compound & space group & case & functional & remark & result & lab value \\
\hline
RhTeBr & P3m1 & sheet, 2 layers & r2SCAN+D3(BJ) & doubtful & ionization potential 4.7 eV & - \\
cubic Ag1 Cu2 & Fd$\bar{3}$m & In on the Ag site, 1 in every 8 substituted & r2SCAN & doubtful & substitution energy -0.3 eV & - \\
Li4SO & P4/mmm & - & AM05 & doubtful: the cell and its end members may not have kept one structure & formation energy referenced to the Fm$\bar{3}$m phases of Li$_{2}$S and Li$_{2}$O 120.8 meV atom⁻¹ & - \\
tetragonal Au1 O4 Se1 & I$\bar{4}$ & - & SOGGA & doubtful: the average over energy may be far from the value at the Fermi level itself, and can even change the other way & electronic density of states near the Fermi level (within about 0.4 eV) 0.462 states/eV per atom & - \\
orthorhombic Bi2 Co2 Sc1 Ta1 & Pmn2$_{1}$ & - & PBEsol & - & bulk modulus K 131 GPa & - \\
GaAl4P2As3 & I-4m2 & neutral Ga-on-Al antisite (next to 2 As and 2 P), 50-atom cell & HSE06 & - & average outward breathing displacement of the defect's nearest neighbours 0.003 Å; maximum displacement of a host atom from its unrelaxed position 0.006 Å & - \\
Ta2WCN2 & P1 & - & r2SCAN & - & a 2.885 Å; b 5.164 Å; lattice parameter c 5.228 Å & - \\
orthorhombic Ag3 Cu1 In1 & Pnma & - & r2SCAN & - & electronic density of states near the Fermi level (within about 0.4 eV) 0.259 states/eV per atom & - \\
Cs3BP2 & C2/c & Sn substituting for P, 1 in 8 & HSE06 & - & theoretical largest energy gap near the Fermi level 0.958 eV; theoretical electronic gap between occupied and empty levels 0.709 eV; total spin magnetic moment of the cell 1 μ_B; highest spin moment of any atom 0.268 μ_B & - \\
tetragonal Mn4 Nb5 W1 & P4/mmm & (1 1 0) slab, thickness t = 6.5 Å & HSE06 & - & electronic density of states near the Fermi level (within about 0.2 eV) 0.466 states/eV per atom; spin polarisation near the Fermi level -20.91 %; highest spin moment of any atom 3.772 μ_B & - \\
monoclinic Ni1 Pt1 & C2/m & Zn on the Ni site (next to 4 Ni and 8 Pt), 1 in every 16 substituted & r2SCAN & - & electronic density of states near the Fermi level (within about 0.4 eV) 0.958 states/eV per atom; spin polarisation near the Fermi level -50.07 %; total spin magnetic moment of the cell 17.14 μ_B; highest spin moment of any atom 1.022 μ_B & - \\
tetragonal Co1 Mn3 & I4/mmm & - & MACE-MPA-0 (machine-learned potential) & - & bulk modulus K 143 GPa & - \\
tetragonal Ga1 Ru4 Ti5 & P4/mmm & Al on the Ga site, 1 in every 4 substituted & r2SCAN-L & doubtful: it includes the strain energy of another functional's geometry & substitution energy 0.1 eV & - \\
tetragonal As1 La1 Ru2 Si1 & I4mm & neutral Ru vacancy, 25-atom cell, chemical potentials of the pure elements & r2SCAN & - & E$_{f}$ 1.8 eV & - \\
Mg2NiCu3 & R-3m & neutral Ni-on-Cu antisite, 24-atom cell, from the pure elements & rMS-RPBEl & doubtful: it includes the strain energy of another functional's geometry & E$_{f}$ 0.0 eV & - \\
rhombohedral ordered Cd$_{0.8}$Zn$_{0.2}$O & R3m & - & HISS & - & theoretical largest energy gap near the Fermi level 1.892 eV; theoretical electronic gap between occupied and empty levels 1.892 eV & Cd0.8Zn0.2O (alloy, Fm-3m): optical gap = 2.52 eV (film, Optical gap) \\
monoclinic As1 Ga6 P4 Sb1 & Pm & neutral Sb on the Ga site (site 4 of 6), 24-atom cell, chemical potentials of the pure elements & r2SCAN & - & E$_{f}$ 2.8 eV & - \\
tetragonal Ge1 Rh1 Zr4 & I422 & Sb on the Ge site, 1 in every 4 substituted & r2SCAN & - & electronic density of states near the Fermi level (within about 0.4 eV) 0.950 states/eV per atom & - \\
rhombohedral P1 Se1 Y1 Zr1 & R3m & (11$\bar{2}$0) slab, thickness t = 5.7 Å & PBEsol & - & electronic density of states near the Fermi level (within about 0.2 eV) 0.551 states/eV per atom & - \\
tetragonal Ag1 Al2 Ti1 & P4mm & (1 1 0) slab, thickness t = 10.5 Å & MS-B86bl & - & electronic density of states near the Fermi level (within about 0.2 eV) 0.582 states/eV per atom & - \\
ScRu2CoGa4 & R-3m & - & PET-OMat-S (machine-learned potential) & - & bulk modulus K 133 GPa & - \\
Cu1 Pd2 Zr1 & - & (100) surface slab, ~8 Å thick ({110} of the parent tetragonal lattice), outermost Cu replaced by Ag & HSE06 & - & theoretical band gap 0.0 eV & - \\
orthorhombic ruthenium diboride & - & (1 1 0) slab, thickness t = 9.7 Å & MS0 & doubtful: it includes the strain energy of another functional's geometry & surface energy γ 2.3 J/m^2 & - \\
monoclinic As3 Ca2 Li8 P1 & Pm & - & PBEsol & - & V/N 17 Å³/atom & - \\